Computed values

formula  space group  system  method  remark  result  experiment
CaAgSb  Pnma  -  PBEsol  -  volume 24.0 Å³ per atom  volume 24.75 Å³/atom (diffraction)
Hf3S5Te  P31m  neutral S antisite on the Te site, 54 atoms per supercell  vdW-DF2  -  computed maximum gap around the Fermi energy 0.876 eV; computed highest occupied to lowest unoccupied eigenvalue gap 0.876 eV  -
MgHg3Zn2Te6  P3m1  neutral Hg interstitial, 36-atom cell  TASK  -  computed maximum gap around the Fermi energy 0.452 eV; computed highest occupied to lowest unoccupied eigenvalue gap 0.452 eV  -
MgY4Rh5  P4/mmm  neutral Rh monovacancy (site 1 of 3), 40-atom supercell, referenced to the pure elements  PBEsol  -  ΔE_f 1.68 eV  -
AgAt  F-43m  -  LDA  -  computed maximum gap around the Fermi energy 0.256 eV; computed highest occupied to lowest unoccupied eigenvalue gap 0.256 eV  -
CaTiSb2  R-3m  substitutional Hf on the Ti site, 25% Hf substitution  r2SCAN  -  DOS near E_F (about ±0.4 eV) 0.372 states/eV per atom  -
Au7In6Sn2  R3  substitutional Ge on the In site (11-fold site), 1 of 12 replaced  HSE06  -  ΔE_sub 0.45 eV  -
LaYO3(10-11)  P6/mmm  film thickness 4.0 Å  HSE12  -  ionization potential 5.12 eV  -
CuHf2Bi3  P-4m2  As substituting for Bi (8-fold site), 1 in 12  MS1  doubtful: it includes the strain energy of another functional's geometry  ΔE_sub -0.81 eV  -
Ca2SnO4(100)  Pbam  film thickness 11.5 Å  PBEsol  -  ionization potential 5.64 eV  -
MgPbSSe(11-20)  P-6m2  film thickness 6.0 Å  GW (G₀W₀@PBEsol)  -  computed min. direct gap 1.697 eV  -
BaAuSn  Imm2  -  MS0  -  computed bandgap 0.00 eV  -